Computed values

crystal; space group; observed; theory; V/N [Å3/atom]
ZrCuRbS3; Cmcm, No. 63; -; HSE06 hybrid DFT; 22.9
CsSCN; Pnma; volume 26.31 Å³/atom (diffraction); r²SCANh; 26.7
ZnDyCsTe3; Cmcm, No. 63; volume 35.46 Å³/atom (153 K, diffraction); rev-vdW-DF2; 35.4
CdEuGeS4; Ama2, No. 40; -; HSEsol; 23.5
SnAu2K2S4; P-1, No. 2; volume 26.85 Å³/atom (diffraction); r2SCAN meta-GGA; 27.6
rock-salt BaS; Fm-3m, No. 225; volume 32.58 Å³/atom (diffraction); r²SCANh; 33.2
alpha-CoI2; -; -; r²SCAN+U+rVV10; 31.3
D023 Al3Zr; -; volume 17.26 Å³/atom (diffraction); revPBE; 17.7